hybrid DFT (HSE06) gives Al2Ga3N3As2 (C2) (-1.5% biaxial strain in the (001) plane) a maximum first-shell Ga–neighbour separation r_max of 2.035 Å and a strain perpendicular to the (001) plane of 1.249 %.

mTASK predicts that MgMnTeO6 (P312) (at 6 GPa) (remark: not the ground state) has a largest atomic spin magnetic moment of 3.075 Bohr magnetons.

DFT (r2SCAN) gives Cs3Cu2I (P4/mmm) (on the lattice of Cs3Au2I) a nearest-neighbor distance averaged over all atoms of 3.780 Å and a mean bond length between the Cu site and its 14 nearest neighbours of 4.026 Å.

vdW-DF2 predicts that Ba2CdF6 (I4/mmm) has a conduction-band effective mass of 0.57 mₑ.

PBE0 gives Ta4Rh5P5 (I-4) (at 4 GPa) a calculated smallest direct gap of 2.549 eV.

In the lab, unstrained KTaO3 (cubic perovskite, Pm-3m) shows a density of 7.012 g/cm³. hybrid DFT (HSE06) predicts that potassium tantalum oxide (Pm-3m) (-1% biaxial strain in the (110) plane) has a density of 7.113 g/cm^3, a nearest-neighbor distance averaged over all atoms of 2.144 Å, a distance from tantalum to the closest atom in its first coordination shell of 1.974 Å, a maximum first-shell Ta–neighbour separation r_max of 1.991 Å and a strain perpendicular to the (110) plane of 0.659 %.

DFT (PBEsol) predicts that Ti5Pb4 (I4/mmm) (on the lattice of Ti5In4) has a nearest-neighbor distance averaged over all atoms of 2.775 Å and a mean bond length between the Pb site and its 14 nearest neighbours of 3.106 Å.

DFT (LDA) predicts that AgAu2Sn4 (R-3m) (remark: doubtful: it includes the strain energy of another functional's geometry) has a formation energy from the elements of -0.06 eV atom⁻¹.

SCAN predicts that CsKTeSe (P3m1) (+2.4% uniaxial strain along [11-20]) has a conduction-band effective mass of 0.36 mₑ.

hybrid DFT (HSE06) gives LiAgSc2Se4 (I-4) a density of 3.977 g/cm^3, a nearest-neighbor distance averaged over all atoms of 2.587 Å, an a-axis lattice constant of 6.029 Å, a lattice constant c of 11.96 Å and a mean bond length between the Sc site and its 4 nearest neighbours of 2.569 Å.

r²SCAN+D3(BJ) predicts that C2H6Mg (P21/c) (remark: doubtful) has a mh* (harmonic average over directions) of 2.201 mₑ.

DFT (PBEsol) gives Sc3BiO7 (Cmcm) a volume of 12.0 A^3/atom.

rMS-RPBEl gives ordered InP0.25Sb0.75 (R3m) an electronic DOS in a window of about ±0.2 eV centered on the Fermi energy of 0.043 states/eV per atom.

DFT (r2SCAN) gives Fr2KI3 (P-3m1) (P3m1 order with 33% unlike pairs) a volume of 55.9 A^3/atom.

DFT (PBEsol) gives tetragonal diplatinum silicide (+2% uniaxial strain along [110]) an electronic DOS in a window of about ±0.2 eV centered on the Fermi energy of 0.320 states/eV per atom, an average band velocity magnitude at EF of 8.393 10⁵ m/s, an E(ε) − E(0) of 6.200 meV atom⁻¹ and a σ (uniaxial, tension positive) of 5.966 GPa.

Experiment gives unstrained BTe3O3F15 (P63/m) a = 9.218, c = 9.207 Å (diffraction). HSE06+D3 predicts that BTe3O3F15 (P63/m) (+1.5% biaxial strain in the (0001) plane) has an a-axis lattice constant of 9.304 Å, a lattice constant c of 9.026 Å, a density of 3.566 g/cm^3, a nearest-neighbor distance averaged over all atoms of 1.747 Å, a distance from tellurium to the closest atom in its first coordination shell of 1.830 Å and a maximum first-shell Te–neighbour separation r_max of 1.879 Å.